First-principles data

Au4 Ga4 Sr1 (P4<sub>2</sub>/nmc) by r2SCAN meta-GGA => volume 20.2 Å³/atom
Mn1 Ni1 Rh14 (P4/mmm) by r2SCAN meta-GGA => volume 13.6 Å³/atom
MoAl5 (P321) by r2SCAN meta-GGA => volume 15.1 Å³/atom [measured: volume = 15.45 Å³/atom (diffraction)]
C3 Ga3 Ta2 Zr4 (C2/c) by r2SCAN meta-GGA => volume 15.8 Å³/atom
Ag2 Au1 In1 Sc4 (R-3m) by r2SCAN meta-GGA => volume 20.4 Å³/atom
CsPbHgCl5 (C2/c) by r²SCAN+rVV10 => volume 34.2 Å³/atom
Br6 K2 Mn1 Sn1 (R-3) by r²SCAN+U+rVV10 => volume 32.4 Å³/atom
F6 Hf1 Pd1 (P-31c) by r2SCAN meta-GGA => volume 14.4 Å³/atom
Au3 Ge1 (Pmm2) by r2SCAN meta-GGA => volume 17.7 Å³/atom
Pd1 Pt1 Ru1 Ta1 (Pmmm) by r2SCAN meta-GGA => volume 15.0 Å³/atom
Bi2 Na3 Se6 V1 (C2/m) by r²SCAN+rVV10 => volume 24.6 Å³/atom
Mn1 Nb1 O6 Sr2 (C2/c) by r²SCAN+U => volume 12.6 Å³/atom